Calculated properties

monoclinic S₄Te₃Y₄ (space group C2/m) by r2SCAN+rVV10 -> formation energy -2.00 eV per atom
tetragonal ordered Zr₀.₇₅Ti₀.₂₅O₂ (space group I4̄2m) by r2SCAN -> formation energy -3.62 eV per atom
Ag2VO2(AsO4) (space group P-1) by r2SCAN -> formation energy -1.42 eV per atom
SrZrO3 (space group Imma) by r2SCAN -> formation energy -3.59 eV per atom [experiment: SrZrO3 (Pnma): formation enthalpy = -1778.2 kJ/mol (298 K)]
hexagonal Ca₃O₃S₄V₂ (space group P6₃) by r2SCAN -> formation energy -2.33 eV per atom
tetragonal ytterbium oxide bromide (YbOBr) (space group P4/nmm) by r2SCAN+rVV10 -> formation energy -2.88 eV per atom
orthorhombic rubidium copper bromide Rb₂CuBr₃ (space group Pnma) by r2SCAN+rVV10 -> formation energy -1.45 eV per atom
orthorhombic As₃Sc₄Te (space group Cmmm) by r2SCAN -> formation energy -1.54 eV per atom
La3Zn3Ge2SbO14 (space group P321) by r2SCAN -> formation energy -2.44 eV per atom
tetragonal BiNiO₆Sb (space group P4₂nm) by r2SCAN+U -> formation energy -1.34 eV per atom
BaV2O2F8 (space group P-1) by r2SCAN+rVV10 -> formation energy -3.31 eV per atom
cubic magnesium molybdenum oxide MgMo₂O₄ (space group Fd3̄m) by r2SCAN+U -> formation energy -2.25 eV per atom
Ruddlesden–Popper Cl₂Cs₂I₂Sn by r2SCAN+rVV10 -> formation energy -1.60 eV per atom
hexagonal molybdenum(IV) selenide (MoSe₂) (space group P6̄m2) by r2SCAN+rVV10 -> formation energy -0.73 eV per atom [experiment: MoSe2 (P63/mmc): formation enthalpy = -234.2 kJ/mol (powder, 298.15 K, fluorine-combustion calorimetry)]
TiOsP (space group P-62m) by r2SCAN -> formation energy -0.91 eV per atom
C3H8ON2 (space group Fdd2) by r2SCAN+rVV10 -> formation energy -0.35 eV per atom
orthorhombic Ag₂CdSe₂SiTe₂ (space group Fmm2) by r2SCAN+rVV10 -> formation energy -0.28 eV per atom
tetragonal ordered CuIn₀.₅Al₀.₅Se₂ (space group I4̄2m) by r2SCAN -> formation energy -0.65 eV per atom
monoclinic indium ruthenium oxide InRuO₄ (space group P2₁/c) by r2SCAN -> formation energy -1.37 eV per atom
orthorhombic AsPRu (space group Pmn2₁) by r2SCAN -> formation energy -0.56 eV per atom
triclinic vanadium(IV) oxide (VO₂) (space group P1̄) by r2SCAN+U -> formation energy -2.41 eV per atom [experiment: VO2 (P21/c): formation enthalpy = -717.6 kJ/mol (298.15 K)]
Al2HfO5 (space group Cmcm) by r2SCAN -> formation energy -3.40 eV per atom
monoclinic Bi₂O₁₀SeTe₂ (space group C2/c) by r2SCAN -> formation energy -1.12 eV per atom
orthorhombic barium lanthanum nickel oxide BaLa₂NiO₅ (space group Immm) by r2SCAN+U -> formation energy -3.01 eV per atom
MnOSe (space group Pnma) by r2SCAN+rVV10 -> formation energy -1.27 eV per atom
EuH2 (space group Pnma) by r2SCAN -> formation energy -0.68 eV per atom
CaLa2HfO6 (space group P21/c) by r2SCAN -> formation energy -3.69 eV per atom
hexagonal intermetallic CaAgBi (space group P6₃mc) by r2SCAN+rVV10 -> formation energy -0.65 eV per atom
Ba3Nb6Si4O26 (space group P-62m) by r2SCAN -> formation energy -3.10 eV per atom
monoclinic lead sulphite (PbSO₃) (space group P2₁/m) by r2SCAN -> formation energy -1.40 eV per atom [experiment: PbSO3 (phase not stated): formation enthalpy = -669.9 kJ/mol (298 K)]
tetragonal Ba₃O₅SSc₂ (space group P4/mmm) by r2SCAN -> formation energy -3.26 eV per atom
rhombohedral lithium niobite (LiNbO₂) (space group R3m) by r2SCAN -> formation energy -2.58 eV per atom